{"formula": "CuSrGe₃", "sg": "I4mm", "case": "constrained to the SrPtGe₃ lattice", "xc": "DFT-HSE06", "remark": "doubtful: differences from other cells or methods may come from unequal k-meshes, smearings or other settings; without LO-TO splitting", "highest zone-center phonon [cm⁻¹]": 222}
{"formula": "TiZrN", "sg": "Cmmm", "xc": "DFT-HSE06", "density of states within about 0.4 eV of the Fermi level [states/eV per atom]": 0.384, "highest zone-centre vibration of the computed cell [cm⁻¹]": 594.1, "energy of mixing from Zr2N and Ti2N in the Pnnm structure [meV/atom]": 41.11}
{"formula": "TiAgNaF₆", "sg": "P312", "xc": "DFT-PBEsol", "lowest optical phonon at the zone centre (negative if imaginary) [cm⁻¹]": -30.26, "mean electronic relative permittivity": 2.458, "long-wavelength refractive index (mean over directions)": 1.568}
{"formula": "MoWN", "sg": "P4/nmm", "xc": "DFT-HSE06", "density of states within about 0.2 eV of the Fermi level [states/eV per atom]": 0.302}
{"formula": "AlY₂N₃", "sg": "Immm", "case": "+2.4% biaxial (010) strain at constant perpendicular cell length", "xc": "r2SCAN+D3(BJ)-ATM", "remark": "without LO-TO splitting", "highest zone-center phonon [cm⁻¹]": 559}
{"formula": "Sn₂FeLiO₆", "sg": "R3", "xc": "vdW-DF-cx+U", "remark": "not the ground state", "electron effective mass [electron masses]": 2.04}
{"formula": "V4WOs", "sg": "Cmmm", "xc": "DFT-r2SCAN", "volume [Å³ per atom]": 13.6}
{"formula": "ZnCdSeTe", "sg": "P3m1", "xc": "Stillinger-Weber (force field)", "lowest optical phonon at the zone centre (negative if imaginary) [cm⁻¹]": 28.65}
{"formula": "ZnBa₂", "sg": "Amm2", "xc": "DFT-r2SCAN", "density [g/cm³]": 4.020, "mean distance to the nearest neighbour [Å]": 3.421, "lattice constant a [Å]": 5.497, "lattice constant b [Å]": 4.244, "lattice constant c [Å]": 12.04, "mean distance from the Zn site to its 7 nearest neighbours [Å]": 3.450}
{"formula": "NiAs-type MgSe", "sg": "P6₃/mmc", "case": "+1.5% biaxial (0001) strain at constant perpendicular cell length", "xc": "AM05", "energy relative to the unstrained cell [meV/atom]": 4.360, "mean in-plane stress, positive in tension [GPa]": 2.178}
{"formula": "SbRhF6", "sg": "R-3", "xc": "RPA@r2SCAN", "remark": "doubtful: it includes the strain energy of another functional's geometry", "formation energy [eV per atom]": -1.88}
{"formula": "Cr₃C", "sg": "Immm", "xc": "MS1", "volume [Å³ per atom]": 10.1}
{"formula": "Zn₂La₃Ge", "sg": "P4/mmm", "xc": "HSE03", "density of states within about 0.2 eV of the Fermi level [states/eV per atom]": 0.885}
{"formula": "TaNO", "sg": "C2/m", "xc": "r2SCAN+D3(BJ)", "calculated band gap [eV]": 2.65, "experiment": "band gap 2.03 eV (powder, optical)"}
{"formula": "27R-SiC", "case": "uniaxial strain ε = +1.5% along [1-100]", "xc": "MEAM (force field)", "energy relative to the unstrained cell [meV/atom]": 2.618, "uniaxial stress, positive in tension [GPa]": 5.430}
{"formula": "NbAs₂", "sg": "C2/m", "case": "(100)-plane biaxial strain: -3%", "xc": "HISS+SOC", "energy relative to the unstrained cell [meV/atom]": 32.82, "mean in-plane stress, positive in tension [GPa]": -10.93}
{"formula": "AlRu₂Nb", "sg": "Fm-3m", "case": "(001)-plane biaxial strain: +1%", "xc": "DFT-r2SCAN", "remark": "without LO-TO splitting", "highest zone-center phonon [cm⁻¹]": 307}
{"formula": "SbSBr", "sg": "C2/m", "case": "at 2 gigapascals", "xc": "MACE-MPA-0+D3(BJ) (machine-learned potential)", "volume [Å³ per atom]": 25.4, "experiment": "SbSBr (Pnma) at ambient pressure: volume 26.18 Å³/atom (diffraction)"}
{"formula": "Cs3KLi2P2", "sg": "Pm", "xc": "DFT-r2SCAN", "calculated band gap [eV]": 1.43}
{"formula": "TaO", "sg": "R-3m", "xc": "DFT-HSE06", "volume [Å³ per atom]": 10.9, "experiment": "TaO (Fm-3m): volume 10.50 Å³/atom (diffraction)"}
{"formula": "GaTaO4", "sg": "I41md", "xc": "PET-OMAD-S (machine-learned potential)", "lowest optical phonon at the zone centre (negative if imaginary) [cm⁻¹]": 73.97, "mean lattice thermal conductivity at 300 K [W/(m K)]": 7.436, "lattice thermal conductivity across the c axis at 300 K [W/(m K)]": 7.030, "lattice thermal conductivity along the c axis at 300 K [W/(m K)]": 8.249, "mean lattice thermal conductivity at 300 K with a single isotope of each element [W/(m K)]": 7.450}
{"formula": "L12 Rh₃V", "case": "uniaxial strain ε = +1.5% along [111]", "xc": "DFT-r2SCAN", "density of states within about 0.2 eV of the Fermi level [states/eV per atom]": 0.562, "mean Fermi velocity [10⁵ m/s]": 5.055, "energy relative to the unstrained cell [meV/atom]": 4.636, "uniaxial stress, positive in tension [GPa]": 7.264}
{"formula": "AuGaSr₂N", "sg": "P4/mmm", "xc": "DFT-r2SCAN", "density [g/cm³]": 6.717, "mean distance to the nearest neighbour [Å]": 2.528, "lattice constant a [Å]": 5.290, "lattice constant c [Å]": 4.027, "mean distance from the Ga site to its 2 nearest neighbours [Å]": 2.014}
{"formula": "RhNaS₂", "sg": "R-3m", "xc": "DFT-r2SCAN", "formation energy [eV per atom]": -0.69}